Calculated properties

When CaBiO2Cl (P21/m) is calculated with SOGGA11-X, the computed band gap is 6.4 eV.
When Ba₂CuAgCd₂S₅ (Cm) (+0.75% (001) biaxial strain) is calculated with GW (G0W0 from r2SCAN), the computed band gap is 1.9 eV.
When La3Y3Bi3Te2Se (Cm) (at 1 GPa) is calculated with DFT-HSE06, the computed band gap is 0.0 eV.
We ran DFT-PBEsol on ZrAuCu₄ (F4̄3m) ((111) biaxial strain, ε_∥ = +1.6%, ε_⊥ = 0) and found that its computed band gap is 0.0 eV.
When MgYRhCu (F4̄3m) is calculated with HSE03, the computed band gap is 0.0 eV.
We ran WC on HgZn₄SSe₄ (R3m) (+1% (101̄0) biaxial strain) and found that its computed band gap is 0.2 eV.
When zinc-blende SiC (+0.5% (110) biaxial strain) is calculated with GFN1-xTB (tight binding), the computed band gap is 1.9 eV. When unstrained SiC (3C, F-43m) is measured, the band gap is 2.2 eV (298 K).
We ran DFT (LDA) on Zr₃Te (Pm3̄m) and found that its computed band gap is 0.0 eV.
We ran GFN1-xTB (tight binding) on B₄P₃Sb (Amm2) and found that its computed band gap is 1.0 eV.
We ran DFT-HSE06 on LiGaS₂ (I4̄2d) and found that its computed band gap is 4.2 eV. When LiGaS2 (orthorhombic Pna21) is measured, the band gap is 4.15 eV (single crystal, optical absorption).
When Fr₂CuAgO₄ (Amm2) (uniaxial strain ε = +1% along [100]) is calculated with DD-r2SCANH, the computed band gap is 4.0 eV.
We ran DFT-HSE06 on AlInO₂ (I4mm) (uniaxial strain ε = +2% along [110]) and found that its computed band gap is 3.2 eV.
We ran B3PW91 on Ti₂Ir₂BiSb (P4̄m2) (lattice parameters set to Hf₂Ir₂BiSb values) and found that its computed band gap is 1.8 eV.
We ran HISS on Hg₄SSe₂Te (Pmm2) (lattice parameters set to Cd₄SSe₂Te values) and found that its computed band gap is 0.2 eV.
When AlGa₃P₂Sb₂ (C2) is calculated with MS2, the computed band gap is 1.2 eV.
We ran TASK on TiGeO₄ (I4̄m2) (-1% (001) biaxial strain) and found that its computed band gap is 3.3 eV.